When trigonal Bi2Mg3 is calculated with rVV10, the formation energy is -0.19 eV per atom. Experiment gives it a formation enthalpy of -36.5 kcal/mol.

We ran PET-OMATPES (a learned potential that was trained on r2SCAN), at its own relaxed structure and not DFT's on C15 Fe2Y [No. 227] and found that its V/N is 16.6 Å^3/atom.

We ran B3LYP on cubic Laves phase Al2Gd and found that its magnetic moment is 2.43 μ_B/atom. Experimentally, it has a saturation moment per atom of 2.32 μB (C15).

We ran r2SCANh on BaO7P2Zn [No. 2] and found that its lattice parameter a is 5.302 Å, its lattice constant b is 7.351 Å, its lattice constant c is 7.581 Å, its lattice angle α is 102.58 degrees, its unit-cell angle β is 92.50 degrees and its unit cell angle ∠(a, b) is 94.16 degrees.

When delafossite CuInO2 [No. 166] is calculated with r2SCAN+rVV10, the cohesive energy is 4.48 eV per atom.

We ran SCAN on natalyite (NaO6Si2V) and found that its formation energy is -2.87 eV per atom.

We ran AM05 on NaCl-type BrK and found that its aggregate shear modulus is 7.40 GPa, its orientation-averaged Young's modulus is 18.6 GPa, its isotropic Poisson's ratio is 0.258, its elastic stiffness c11 is 28.8 GPa, its elastic stiffness c12 is 4.8 GPa and its elastic stiffness c13 is 4.8 GPa. Experiment gives it a shear modulus of 7.2 GPa (rocksalt), a Young's modulus of 26.9 GPa (cubic, single crystal), a Poisson's ratio of 0.276 (rock salt, single crystal, 300 K, Hill average of single-crystal constants, ultrasonic pulse), a C11 of 33.3 GPa (single crystal, 298 K) and a C12 of 5.8 GPa (cubic, single crystal, 298 K).

We ran rVV10 on B3Ca4GdO10 [No. 8] and found that its aggregate shear modulus is 42.0 GPa, its orientation-averaged Young's modulus is 111 GPa, its isotropic Poisson's ratio is 0.322, its elastic stiffness c11 is 167 GPa, its elastic stiffness c12 is 67.5 GPa and its elastic stiffness c13 is 82.8 GPa.

When ClTl [No. 221] is calculated with SCAN, the elastic stiffness c33 is 46.2 GPa, the elastic stiffness c44 is 9.8 GPa and the elastic stiffness c66 is 9.8 GPa. Experiment gives it a C44 of 7.69 GPa (single crystal).

When half-Heusler HfNiSn [No. 216] is calculated with r2SCANh, the formation energy is -0.72 eV per atom.

We ran r2SCAN on rutile GeO2 [P42/mnm] and found that its elastic stiffness c33 is 586 GPa, its elastic stiffness c44 is 158 GPa and its elastic stiffness c66 is 262 GPa. Experimentally, it has a C33 of 599.4 GPa (rutile structure, 298 K), a C44 of 161.5 GPa (single crystal, ultrasonics) and a C66 of 258.4 GPa (single crystal, ultrasonics).

When La3LuSe6 [No. 58] (structure relaxed with r2SCAN+rVV10) is calculated with DD-r2SCANH with spin-orbit coupling, the theoretical direct gap Eg^dir is 1.23 eV. In the lab, it shows a band gap of 1.26 eV (powder, diffuse reflectance).

We ran r2SCANh on Bi2O2Se [No. 139] (structure relaxed at the r²SCAN level) and found that its theoretical direct gap Eg^dir is 2.27 eV.

When B2 RuZr is calculated with revPBE+D3, the formation energy is -0.68 eV per atom. In the lab, it shows a formation enthalpy of -137 kJ/mol, or -0.712 eV/atom (calorimetry).

When CrK2O4 [No. 62] is calculated with r2SCANh (remark: the highest of several in any direction), the LO phonon frequency at Γ is 1012 cm⁻¹.

We ran r2SCAN0 on Sm-211 (BaCuO5Sm2) (remark: in its own antiferromagnetic order; 4f moments left out) and found that its magnetic moment is 0.00 μ_B/atom.